ZrGe2Si3N8 [#5] by PBE0@PBE → computed direct band gap 4.048 eV
Te3MoO12 [#148], +1% biaxial strain in the (0001) plane by optB88-vdW (remark: doubtful) → direction-averaged hole mass mh (harmonic mean) 2.091 m0
MgGeN2 [R3m] by PBEsol+D3(BJ) (remark: doubtful: the gap is so narrow that the bands may be crossed or inverted) → computed bandgap 0.1 eV; vs expt.: MgGeN2 (Pna21): band gap 4.28 eV (film, optical transmittance)
GeSe, sheet, +3% biaxial strain in its plane by HSE06@PBE → computed direct band gap 1.801 eV
rhombohedral CsGeBr3 [R3m], +1% biaxial strain in the (0001) plane by PBE → a 8.126 Å, lattice parameter c 10.27 Å, volumetric mass density 3.776 g/cm3, mean nearest-neighbor separation 2.866 Å, minimum distance from Ge to its nearest neighbors 2.566 Å, longest center-to-vertex distance in the Ge coordination polyhedron 2.566 Å; vs expt.: unstrained CsGeBr3 (R3m): a = 7.905, c = 9.976 Å (powder X-ray diffraction)
SmCoAl [#62] by PBE → a 6.848 Å, lattice parameter b 4.058 Å, lattice parameter c 8.025 Å
CoAuGe2 [#31], -4.5% uniaxial strain along [100], other dimensions held by PBEsol → computed bandgap 0.0 eV
Sn3Ge3N8 [Imm2] by MACE-MPA-0+D3(BJ) (machine-learned potential) → bulk modulus 202 GPa